First-principles data

Compound & Space group & Case & experiment & Theory & Remark & Result \\
\hline
chalcopyrite zinc silicon diarsenide & - & Cd substituting for Zn, substituted fraction x = 1/8 & - & r²SCAN & - & substitution energy 0.5 eV \\
orthorhombic distrontium stannate (Sr$_2$SnO$_4$) & #55 & neutral vacant Sn site, 28-atom simulation cell & undoped Sr2SnO4 (Cmce): optical gap = 4.6 eV (roughly, at an unstated temperature, by optical absorption) & HSE06 & - & theoretical widest gap near the Fermi level 1.597 eV; theoretical gap between filled and empty levels 1.466 eV; net spin moment of the cell 4 μB; largest spin moment on one atom 0.895 μB \\
trigonal Zr$_6$CuGa$_2$ & #157 & Ge substituting for Ga, substituted fraction x = 1/12 & - & r²SCAN & - & density of states within about 0.4 eV of the Fermi level 1.054 states/eV per atom \\
triclinic Ag$_7$Cu & #2 & neutral vacant Ag site (site 4 of 4), 24-atom simulation cell & - & r2SCAN+SOC & doubtful: the k-mesh, or the interpolation on it, may be too coarse & density of states within about 0.4 eV of the Fermi level 0.245 states/eV per atom \\
Co4Ni5 & I4/mmm & - & - & PBEsol & - & density of states within about 0.2 eV of the Fermi level 0.993 states/eV per atom; spin polarisation near the Fermi level -68.58 %; largest spin moment on one atom 1.672 μB \\
tetragonal ZrSnSiGeO$_8$ & #119 & - & - & BLYP & - & mean electron mass 0.38 electron masses \\
hexagonal PdNi$_5$ (11-20) & #187 & slab thickness = 7.6 Å & - & PBEsol & - & work function 4.7 eV \\
BaAgAlGaSn & C2 & - & - & BEEF-vdW & doubtful: it includes the strain energy of another functional's geometry & energy of mixing from BaAgAlGa2 and BaAgAlSn2 in the Imm2 structure -12.98 meV/atom \\
CdZn3S4 & Cm & (010) surface, 3.9 Å film & - & PBEsol & - & electron affinity 3.4 eV \\
monoclinic W$_2$S$_3$Se & #8 & - & - & optB88-vdW & doubtful & mean electron mass 0.54 electron masses \\
monoclinic NaMoO$_3$F (010) & #11 & slab thickness = 7.4 Å & - & HSE06@PBE & - & theoretical smallest direct gap 5.149 eV \\
tetragonal BaCuPS$_4$ (100) & #82 & slab thickness = 10.1 Å & - & r²SCAN & - & electron affinity 2.8 eV \\
Y2CrMoCSi2 & Cm & (010) surface, 7.4 Å film & - & r²SCAN & - & mean distance to the nearest neighbour 2.210 Å; distance between the film's outermost nuclei 5.905 Å; shortest distance between two atoms 1.827 Å \\
rhombohedral Y$_2$NiZnO$_6$ (11-20) & #148 & slab thickness = 8.1 Å & - & HISS & - & theoretical band gap 2.5 eV \\
La2Zn2In & P4/mbm & - & - & HSE06 & doubtful: it includes the strain energy of another functional's geometry & energy of formation -0.5 eV per atom \\
monoclinic CsVCl$_6$ (010) & #12 & slab thickness = 13.8 Å & - & r²SCAN & - & theoretical smallest direct gap 1.039 eV \\